{"compound": "Ga2InBAs4", "space_group": "Pm", "method": "PET-OMAD-S (machine-learned potential)", "V/N [A^3/atom]": 21.5}
{"compound": "Hf9Mn4As", "space_group": "P6_3/mmc", "method": "PBE", "highest spin moment of any atom [Bohr magnetons]": 1.200}
{"compound": "Cd5SeTe4", "space_group": "I-4", "system": "+1.5% uniaxial strain along [110]", "method": "bond-order (force field)", "elastic strain energy [meV atom⁻¹]": 0.962, "longitudinal stress in uniaxial tension (+) or compression (−) [GPa]": 0.637}
{"compound": "Sr2InSbN4", "space_group": "C2/m", "system": "under biaxial strain of -1.5% in the (001) plane", "method": "PBE", "unit-cell edge length a [angstrom]": 11.61, "cell parameter along the b axis [angstrom]": 3.406, "c [angstrom]": 6.024, "crystallographic density D_x [g/cm³]": 6.629, "average nearest-neighbor distance [angstrom]": 2.338, "minimum first-shell distance around In [angstrom]": 2.361}
{"compound": "HfTaFe4", "space_group": "P6_3mc", "system": "+1.5% (0001) biaxial strain, out-of-plane dimension fixed", "method": "PBE", "remark": "doubtful", "elastic strain energy [meV atom⁻¹]": 5.783}
{"compound": "RuRh2CoAl4", "space_group": "P4mm", "system": "under biaxial strain of -1.5% in the (001) plane", "method": "PBEsol", "DOS near E_F (about ±0.2 eV) [states/eV per atom]": 0.286, "elastic strain energy [meV atom⁻¹]": 7.147, "avg. in-plane stress (+ = tension) [GPa]": -6.092}
{"compound": "SrPSe3", "space_group": "P2_1/c", "method": "PBE", "unit-cell edge length a [angstrom]": 7.122, "cell parameter along the b axis [angstrom]": 7.896, "c [angstrom]": 12.00, "crystallographic density D_x [g/cm³]": 4.246, "average nearest-neighbor distance [angstrom]": 2.409, "∠(a, c) of the conventional cell [°]": 124.5, "experiment": "a = 6.963 Å (single crystal, single-crystal X-ray diffraction, on the paper's own axes)"}
{"compound": "ordered Sn0.5Ge0.5O2", "space_group": "P2_1/c", "method": "PBE", "remark": "without LO-TO splitting", "highest-frequency Γ mode without LO–TO splitting [cm-1]": 740}